Simulation summary

Task: estimate the PBE+U result for NiO (Fm-3m).
Answer: spin moment of Ni 1.69 μB
Experiment gives NiO (Fm-3m) an ordered moment of 1.94 μB (for Ni, at 2 K, by neutron diffraction, on a powder).